## Fm-3m rubidium chloride (100)/I4/mmm Na4OI2(001)
r2SCAN+rVV10 results
ideal work of separation: 0.287 J/m^2
minimum distance across the interface d_min: 3.21 angstrom
interface dipole potential step ΔV: -0.854 eV

## Zr2Ta2GaB6 (space group P-6m2), (11-28)-oriented surface
r2SCAN results
γ_surf: 2.78 J/m^2

## DyB2C (space group P42/mbc)
r2SCAN results
shear modulus: 151 GPa
E: 357 GPa

## β-(Al0.25Ga0.75)2O3–β-(Al0.375Ga0.625)2O3 heterointerface, (001) orientation, at the in-plane lattice constant of β-Ga2O3
a dielectric-dependent hybrid + spin-orbit coupling results
remark: this method failed a lab check: barrier for holes
ΔEv (β-(Al0.25Ga0.75)2O3 relative to β-(Al0.375Ga0.625)2O3): 0.0936 eV

## Ta3NiB5 (space group P-62m)
r2SCAN results
ΔEf: -0.72 eV per atom

## I4/mmm diplatinum silicide (112)/P42/mnm tin dioxide (100)
r2SCAN+rVV10 results
remark: this method failed a lab check: work of separation
ideal work of separation: 1.43 J/m^2

## Fm-3m Cu(111) on Cmcm NbB(010), fit 3
r2SCAN+rVV10 results
ideal work of separation: 3.71 J/m^2
minimum distance across the interface d_min: 2.49 angstrom
contact potential difference Φ(Cu) − Φ(NbB): 0.792 eV

## F-43m gallium antimonide (110)/Pnnm ruthenium diantimonide (010) heterojunction
r2SCAN+rVV10 with HSE06 band edges results
ΔEv (GaSb relative to RuSb2): 0.563 eV
ΔEc (GaSb relative to RuSb2): 0.656 eV

## scandium(0001)/ML tungsten diselenide contact
r2SCAN+rVV10 with HSE06 band edges results
remark: the sheet didn't stay whole; this method failed a lab check: a barrier's change between two contacts, against spectra
Schottky barrier Φn: 0.540 eV
Schottky barrier Φp: 1.21 eV

## Fm-3m potassium oxide (111)/I41/amd BaCu2O2(100) heterojunction
r2SCAN+rVV10 with HSE06 band edges results
ΔEv (K2O relative to BaCu2O2): 0.0740 eV
ΔEc (K2O relative to BaCu2O2): 0.705 eV

## P42/mnm RuO2(100) on Fm-3m Na2Te(111), fit 2
r2SCAN+rVV10 results
remark: this method failed a lab check: work of separation
ideal work of separation: 0.690 J/m^2

## V5CuB6 (space group Amm2)
r2SCAN results
net magnetization: 0.00 Bohr magnetons per atom

## P63/mmc boron nitride (0001)/C2/m indium germanate (110) heterojunction, lattice match 2
r2SCAN+rVV10 with HSE06 band edges results
ΔEv (BN relative to In2Ge2O7): 2.08 eV
ΔEc (BN relative to In2Ge2O7): 3.72 eV

## Fm-3m NiSi2(111) on P63mc BeO(11-20)
r2SCAN+rVV10 results
remark: this method failed a lab check: work of separation
ideal work of separation: 0.442 J/m^2

## P63/mmc Nb4AlC3(0001) on top of Pmc21 AlGaN2(100) [wurtzite (11-20)]
r2SCAN+rVV10 with HSE06 band edges results
remark: this method failed a lab check: a barrier's change between two metals on one substrate
Schottky barrier Φn: 1.61 eV
Schottky barrier Φp: 2.78 eV

## P63mc aluminum nitride (11-20)/Fm-3m hafnium oxide (110), lattice match 3
r2SCAN+rVV10 results
ideal work of separation: 2.08 J/m^2
minimum distance across the interface d_min: 1.76 angstrom
interface dipole potential step ΔV: 1.65 eV

## Mn2Ga5 (space group P4/mbm)
r2SCAN results
remark: the magnetic order is undecided
highest magnetic moment on any atom: 2.87 μ_B
μ_0M_s: 0.58 T
abs(P(EF)): 27 %
energy of the lowest non-ferromagnetic order relative to the ferromagnetic state: 1 meV per magnetic atom
experiment: ordered moment = 1.777 μB (for Mn, neutron diffraction), saturation moment per atom = 0.3871 μB (magnetisation measurement)

## film of tantalum(110) on orthorhombic perovskite-structured yttrium orthoaluminate (100)
r2SCAN+rVV10 results
remark: this method failed a lab check: a work of adhesion's change between two substrates
ideal work of separation: 1.95 J/m^2
adhesion work (no more than twice the surface energy of the metal): 1.95 J/m^2
Young contact angle θY: 109 degrees

## In0.4375Ga0.5625As/GaAs0.625Sb0.375 on In0.375Al0.625As(001)
HSE06 + spin-orbit coupling results
ΔEc (GaAs0.625Sb0.375 relative to In0.4375Ga0.5625As): 0.373 eV
ΔEv (In0.4375Ga0.5625As relative to GaAs0.625Sb0.375): -0.325 eV
calculated bandgap of In0.4375Ga0.5625As: 0.719 eV
calculated bandgap of GaAs0.625Sb0.375: 0.766 eV

## amorphous Al0.9In0.1O0.91N0.39 on 4H-SiC
r2SCAN with hybrid band edges results
remark: a learned potential made the glass; this method failed a lab check: barrier for electrons
conduction band offset (CBO, Al0.9In0.1O0.91N0.39 relative to 4H-SiC): -0.302 eV

## P63/mmc NiSb(10-10) on I41/a CaWO4(001)
r2SCAN+rVV10 with HSE06 band edges results
remark: this method failed a lab check: a barrier's change between two metals on one substrate
Schottky barrier Φn: 1.87 eV
Schottky barrier Φp: 3.71 eV

## Fd-3m NdPt2(110)/P-4m2 InGaP2(112) [zincblende (110)]
r2SCAN+rVV10 results
remark: this method failed a lab check: work of separation
ideal work of separation: 2.16 J/m^2

## gallium nitride–AlGaN (Al content 75%) heterointerface, (0001) orientation, at the in-plane lattice constant of Al0.3125Ga0.6875N
HSE06 + spin-orbit coupling results
ΔEc (Al0.75Ga0.25N relative to GaN): 0.902 eV
calculated bandgap of GaN: 3.27 eV
calculated bandgap of Al0.75Ga0.25N: 4.70 eV

## C2/m NbSb2(20-1) on P-3m1 MgI2(0001)
r2SCAN+rVV10 results
remark: this method failed a lab check: work of separation
ideal work of separation: 0.231 J/m^2